Simulation summary

Formula & Space group & System & Method & Remark & Result & observed \\
\hline
orthorhombic Nb2MoRu3Si3 & Amm2 & - & DFT (r2SCAN) & - & formation energy -0.59 eV/atom & - \\
tetragonal Pb3CdTe4 & P4/mmm & - & DFT (r2SCAN) & - & cell volume per atom 33.3 A^3/atom & - \\
L21 CrFe2Al & - & - & DFT-PBEsol & - & net magnetization 0.24 μB/atom & saturation moment per atom 0.417 μB (L21, 4.2 K) \\
InGaAl2O6 & R3 & -1.6% biaxial strain in the (0001) plane & DFT (LDA) & doubtful & directional harmonic mean hole mass ⟨1/mh*⟩⁻¹ 1.929 mₑ & - \\
AgAuGa2O4 & P-6m2 & - & DFT-PBEsol & - & C44 21.04 GPa & - \\
trigonal GaB2As2Sb & P3m1 & - & DFT-PBE & - & bulk modulus K 88 GPa & - \\
HP3-SiS2 & - & - & PET-MAD-S 1.6 (machine-learned potential) & doubtful: it includes the strain energy of another functional's geometry & formation energy -0.76 eV/atom & SiS2 (Ibam): formation enthalpy -250 kJ/mol (298 K, thermochemical tables) \\
2H-WSe2 & - & +1% uniaxial strain along [11-20] & PBE0 & - & calculated band gap 2.00 eV & unstrained WSe2 (2H, P63/mmc): band gap 1.2 eV \\
rhombohedral Li2SbVO6 & R-3 & - & vdW-DF-C09 & - & Debye temperature (elastic) 691.7 K & - \\
orthorhombic CrFeBAs & Pmn21 & - & PET-OMat-S (machine-learned potential) & - & bulk modulus K 155 GPa & - \\
rhombohedral BaSrHfZrO6 & R-3m & +1% uniaxial strain along [1-100] & PET-MAD-S 1.6 (machine-learned potential) & - & cell volume per atom 14.5 A^3/atom & - \\
PdBr2 & R-3m & on the lattice of NiBr2 & LDA (VWN) & - & density of states N(E) averaged over approximately EF ± 0.2 eV 1.635 states/eV per atom; average band velocity magnitude at EF 2.406 10⁵ m/s & - \\
rocksalt LiI & - & at 1 GPa & DFT (LDA) & - & cell volume per atom 23.6 A^3/atom & LiI (Fm-3m) at ambient pressure: volume 27.00 Å³/atom (diffraction) \\
trigonal InNO4 & P3221 & -2% uniaxial strain along [11-20] & DFT-PBE & - & me* 0.33 mₑ & - \\
cassiterite (SnO2) & - & +2.4% biaxial strain in the (001) plane & rigid-ion Morse (force field) & - & cell volume per atom 12.4 A^3/atom & unstrained SnO2 (P42/mnm): volume 11.91 Å³/atom (diffraction) \\
thortveitite-type Mn2P2O7 & - & +1% biaxial strain in the (100) plane, other dimensions held & DFT (r2SCAN) & - & net magnetization 0.91 μB/atom & - \\
monoclinic ordered W0.8Mo0.2C & Cm & -1% uniaxial strain along [010] & DFT (r2SCAN) & - & length of lattice vector a 7.611 Å; length of lattice vector b 2.887 Å; c 9.910 Å; calculated density 14.25 g/cm^3; mean NN distance 2.195 Å; min. W–1NN distance 2.192 Å & - \\
Ba2HfRuO6 & P4/mmm & +1.6% biaxial strain in the (001) plane, other dimensions held & DFT (LDA) & not the ground state & net magnetization 0.00 μB/atom & - \\
orthorhombic KBiHf2O6 & Pmm2 & -1.5% uniaxial strain along [010] & DFT (r2SCAN) & - & calculated band gap 3.89 eV & - \\
orthorhombic La3Si2N3O4 & Immm & +1.5% biaxial strain in the (001) plane & DFT-PBE & - & me* 0.50 mₑ & - \\
rhombohedral MnCoFe6 & R-3m & - & MACE-MPA-0 (machine-learned potential) & - & bulk modulus K 173 GPa & - \\
rhombohedral ordered Mg0.75Zn0.25O & R-3m & - & DFT-PBE & - & cell volume per atom 9.8 A^3/atom & - \\
trigonal MnVCS & P3m1 & +2.4% biaxial strain in the (0001) plane & PET-OMat-S (machine-learned potential) & - & cell volume per atom 11.6 A^3/atom & - \\
KScPb2Se6 & Amm2 & - & MACE-MPA-0 (machine-learned potential) & - & cell volume per atom 36.6 A^3/atom & - \\